rutile-type MnF2, point defect Cr_{Mn}, 1/8 substitution
functional: DFT (PBEsol)
remark: doubtful: it includes the strain energy of another functional's geometry
substitutional energy: 0.38 eV

(0001)-oriented hexagonal LaCl3 surface (space group #176), 10.8 Å thick
functional: DFT-LDA
calculated lowest direct bandgap: 3.935 eV
measured: bulk LaCl3 (P63/m): band gap = 7.0 eV

InGaAlAs3 (space group P3m1), (11-20) surface, 4.1 Å film
functional: PBE+D3(BJ)
IP: 5.29 eV

TaMo4, (0001) surface slab, thickness ≈ 14 Å, indexed as {111} in the underlying cubic cell, Nb substituted for the outermost Mo
functional: DFT (PBEsol)
average distance from each atom to its closest neighbor: 2.647 angstrom
thickness excluding van der Waals radii: 12.37 angstrom
substituent–host NN distance in the slab: 2.577 angstrom

RhCo (space group C2/m), (001) surface, 3.9 Å film
functional: r2SCAN meta-GGA
density of electronic states g(E) within roughly 0.2 eV on either side of the Fermi level: 0.961 states/eV per atom
electron spin polarization in an energy window around EF: -43.34 %
maximum atom-resolved spin moment: 2.202 μ_B

BaSrAlGa7 (space group Cm)
functional: MACE-MPA-0 (machine-learned potential)
B0: 45 GPa

(11-20)-oriented In2GaAs3 surface (space group #156), 8.4 Å thick
functional: r2SCAN meta-GGA
remark: doubtful: it includes the strain energy of another functional's geometry
E_surf: 0.55 J/m2

Si2CGe (space group #25)
functional: GFN1-xTB (tight binding)
density of electronic states g(E) within roughly 0.4 eV on either side of the Fermi level: 0.087 states/eV per atom

Ag2In5, (001) surface slab, thickness ≈ 7 Å, indexed as {210} in the underlying cubic cell, Au substituted for the outermost In
functional: r2SCAN meta-GGA
calculated energy gap: 0.00 eV

SiO2 (space group #182), point defect B_{Si}, 1/12 substitution
functional: DFT (PBEsol)
remark: doubtful: the cell's symmetry or starting geometry may have kept it from a lower structure
⟨dNN⟩ (dopant site, 4-fold coordination): 1.452 angstrom

TiW2B6 (space group #166), neutral point defect H_{i}, 36-atom host supercell, chemical potentials taken from the elemental phases
functional: r2SCAN+SOC
remark: doubtful: it includes the strain energy of another functional's geometry
E_form: 2.45 eV

MgTiO3, neutral point defect Ti_{Mg} in a sheet, 30-atom supercell
functional: DFT-LDA
total spin moment ms of the cell: 2 μ_B
maximum atom-resolved spin moment: 0.816 μ_B

Ga4Al2P3As3 (space group Cm), neutral As vacancy (next to 2 Al and 2 Ga), 36-atom cell
functional: WC
calculated maximum gap around the Fermi energy: 0.211 eV
calculated HOMO-LUMO gap: 0.000 eV

(11-20)-oriented Cr2NCl surface (space group #156), 7.8 Å thick
functional: DFT (PBE)
remark: doubtful
calculated energy gap: 0.00 eV

ordered ZrMo0.5W0.5Te8 (space group #97)
functional: DFT (PBE)
density of electronic states g(E) within roughly 0.4 eV on either side of the Fermi level: 0.330 states/eV per atom

(001)-oriented NiCu surface (space group #129), 7.0 Å thick
functional: WC
work function: 4.54 eV